| formula | symmetry | theory | r2SCAN E_g w/o SOC [eV] | experimental value |
|---|---|---|---|---|
| C6H12N2O2S | P-1 | DFT (r2SCAN) | 4.03 | - |
| AgH3C5O3S | P-1, no. 2 | DFT (r2SCAN) | 2.80 | - |
| Zn2VO4(OH) | Pnma, no. 62 | DFT (r2SCAN) | 3.01 | - |
| Ac2ScGaO6 | Fm-3m, no. 225 | DFT (r2SCAN) | 4.31 | - |
| YRhTe | F-43m, no. 216 | DFT (r2SCAN) | 0.61 | - |
| Na4Cr2O8·3H2O | Fdd2, no. 43 | DFT (r2SCAN) | 3.31 | - |
| MgHgS2 | P-4m2, no. 115 | DFT (r2SCAN) | 1.52 | - |
| Sr3MgBr8 | C222, no. 21 | DFT (r2SCAN) | 5.10 | - |
| SrAs2Se4 | P1 | DFT (r2SCAN) | 1.09 | - |
| Cu2SiTe2Se | Cmc21, no. 36 | DFT (r2SCAN) | 0.49 | - |
| K3TlF4 | Amm2 | DFT (r2SCAN) | 4.02 | - |
| InTaO4 (indium tantalate) | Pnc2, no. 30 | DFT (r2SCAN) | 4.05 | - |
| Sr2CeCu2Se5 | C2/m, no. 12 | DFT (r2SCAN) | 0.29 | - |
| La2AgCuO2Se2 | P-4m2, no. 115 | DFT (r2SCAN) | 1.73 | - |
| Al2S3 (aluminium sulphide) | C2/m, no. 12 | DFT (r2SCAN) | 2.05 | Al2S3 (α, P61): band gap = 4.1 eV (300 K) |
| Na2Si2Se5 | Cmcm, no. 63 | DFT (r2SCAN) | 2.98 | - |
| ATO-type aluminum orthophosphate | - | DFT (r2SCAN) | 6.48 | AlPO4 (phase not stated): optical gap = 8.1 eV |
| SrCaPI | R3m, no. 160 | DFT (r2SCAN) | 1.90 | - |
| C2H8I3NSn | Pna21, no. 33 | DFT (r2SCAN) | 2.93 | - |
| KTlMgBr4 | P21/m | DFT (r2SCAN) | 4.58 | - |
| CaTiTeO6 | P-31c, no. 163 | DFT (r2SCAN) | 3.18 | - |
| Sr2NF (strontium nitride fluoride) | I41/amd, no. 141 | DFT (r2SCAN) | 1.44 | - |
| Fr2CdS2 | Ibam, no. 72 | DFT (r2SCAN) | 2.46 | - |
| KNaPdH4 | I-4m2, no. 119 | DFT (r2SCAN) | 2.71 | - |
| ScGeF7 | P21/m, no. 11 | DFT (r2SCAN) | 6.06 | - |
| TlZn2F5 | Cmcm, no. 63 | DFT (r2SCAN) | 3.75 | - |
| Cu2GaAlO4 | P-3m1, no. 164 | DFT (r2SCAN) | 1.72 | CuAl0.5Ga0.5O2 (alloy, R-3m): band gap = 2.84 eV (optical absorption) |
| RbZnP | P-6m2, no. 187 | DFT (r2SCAN) | 1.12 | - |
| Rb2OsO2F4 | C2/m | DFT (r2SCAN) | 1.65 | - |
| Ag2As3 | C2/m | DFT (r2SCAN) | 0.44 | - |
| InPO4·H2O | P-1, no. 2 | DFT (r2SCAN) | 4.35 | - |
| Ba4Sb2O9 | P63/mmc, no. 194 | DFT (r2SCAN) | 3.74 | - |